Simulation summary

- Zn$_3$PI$_3$ [Pm, no. 6], -2.4% uniaxial strain along [100]: DFT-r2SCAN lattice constant a 6.749 Å, lattice constant b 4.152 Å, lattice constant c 7.391 Å, density 4.873 g/cm³, mean distance to the nearest neighbour 2.464 Å, shortest distance from Zn to its first shell of neighbours 2.285 Å; vs experiment: unstrained Zn3PI3 (disordered defect zincblende, F-43m): density 4.87 g/cm³
- Al$_3$PAs$_2$ [I$\bar{4}$m2, no. 119], at 2 GPa: PET-OMat-S (machine-learned potential) volume 22.0 Å³ per atom
- IrNiSi2 [Pmn21]: HISS theoretical band gap 0.00 eV
- cubic hafnium(IV) nitride, +3% uniaxial strain along [110], other dimensions held: DFT-HSE06 theoretical band gap 1.93 eV; vs experiment: unstrained Hf3N4 (I-43d): band gap 1.8 eV (at an unstated temperature, by x-ray absorption and emission)
- CsHF [C2/m, no. 12], +1.5% uniaxial strain along [100], other dimensions held: DFT-PBEsol static dielectric constant 7.0
- HfTiMoAg [P4mm]: PET-OMat-S (machine-learned potential) lowest optical phonon at the zone centre (negative if imaginary) 93.67 cm⁻¹
- hafnium titanium carbide Hf$_2$Ti$_2$C$_3$ [I4/mmm, no. 139]: DFT-r2SCAN resistivity from phonons at 300 K (in the basal plane) 55.50 μΩ cm, resistivity from phonons at 300 K (along c) 42.69 μΩ cm, electron-phonon coupling constant λ 0.369, electrons' mean free path at 300 K 4.842 nm
- CuMgZnAlTe$_4$ [I$\bar{4}$, no. 82]: DFT-r2SCAN static dielectric constant 9.4
- TaNbSi$_3$C$_5$ [P3m1, no. 156], at 1.5 GPa: DFT-r2SCAN theoretical band gap 0.00 eV
- YAgSSe [R$\bar{3}$m, no. 166]: DFT-PBEsol volume 22.3 Å³ per atom
- Sc-Au-In compound Sc$_4$Au$_3$In [R$\bar{3}$m, no. 166], -1% biaxial strain in the (10-10) plane: DFT-PBEsol density of states within about 0.2 eV of the Fermi level 0.814 states/eV per atom, energy relative to the unstrained cell 1.961 meV/atom, mean in-plane stress, positive in tension -1.614 GPa
- WNbGe$_2$Si$_2$ [Cm, no. 8]: WC density of states within about 0.2 eV of the Fermi level 0.271 states/eV per atom
- Ba4CaBi2O2 [P4/mmm]: MS1 volume 32.8 Å³ per atom
- AsP$_3$Te$_6$ [Pm, no. 6]: r2SCAN+D3(BJ) (remark: doubtful: the cells may differ in a second way, such as a distortion that only some of them made, so their differences needn't come from the stated change) highest zone-centre vibration of the computed cell 294.0 cm⁻¹
- Al2CO [P-4m2], -2% biaxial strain in the (001) plane: DFT-PBEsol theoretical band gap 0.54 eV
- MgCdS2 [R3m], +1% uniaxial strain along [0001]: DFT-r2SCAN theoretical smallest direct gap 2.386 eV
- In5NP2As2 [R3m], -2.4% biaxial strain in the (0001) plane: DFT-HSE06 theoretical band gap 0.00 eV
- Sc-Pd-In-Ga compound ScPd$_4$InGa$_2$ [P4/mmm, no. 123]: MACE-MPA-0 (machine-learned potential) lowest optical phonon at the zone centre (negative if imaginary) 47.48 cm⁻¹
- Mn-Rh-Al compound MnRh$_2$Al$_3$ [P4/mmm, no. 123], +1.5% biaxial strain in the (001) plane: DFT-r2SCAN strain normal to the (001) plane -1.724 %
- In$_5$NP$_4$ [Imm2, no. 44]: GFN1-xTB (tight binding) volume 24.6 Å³ per atom
- Ga$_2$BP$_3$ [P3m1, no. 156], -2.25% biaxial strain in the (0001) plane: DFT-r2SCAN (remark: without LO-TO splitting) highest zone-center phonon 729 cm⁻¹
- cesium potassium indium chloride CsK$_2$InCl$_6$ [R3, no. 146], -2% biaxial strain in the (0001) plane: DFT-r2SCAN static dielectric constant 5.4
- Ba-Ag compound Ba$_2$Ag [I4/mmm, no. 139]: DFT-PBEsol volume 40.2 Å³ per atom
- Hf-Sn compound Hf$_3$Sn [Pm$\bar{3}$n, no. 223]: DFT-r2SCAN lowest optical phonon at the zone centre (negative if imaginary) 74.24 cm⁻¹
- magnesium lead sulfide Mg$_3$Pb$_4$S$_7$ [R$\bar{3}$m, no. 166], +2.25% uniaxial strain along [0001]: DFT-PBEsol theoretical band gap 0.00 eV
- rock-salt magnesium sulfide: PET-OMat-S (machine-learned potential) energy relative to the P42/mnm structure -30.18 meV/atom
- rubidium silver selenide RbAgSe [P4/nmm, no. 129]: DFT-PBEsol volume 27.1 Å³ per atom
- HfSiC$_2$ [Pmc2$_1$, no. 26]: BLYP volume 13.5 Å³ per atom
- Al2STe2 [Imm2]: DD-r2SCANH theoretical smallest direct gap 3.801 eV
- Zn-Ag compound ZnAg$_3$ [Pm$\bar{3}$m, no. 221]: HSEsol (remark: without LO-TO splitting) highest zone-center phonon 175 cm⁻¹
- Ta5TiCN5 [P3m1]: BEEF-vdW volume 10.9 Å³ per atom
- GaAl$_3$BP$_5$ [R3m, no. 160], -2% biaxial strain in the (0001) plane: r2SCAN+rVV10 volume 18.1 Å³ per atom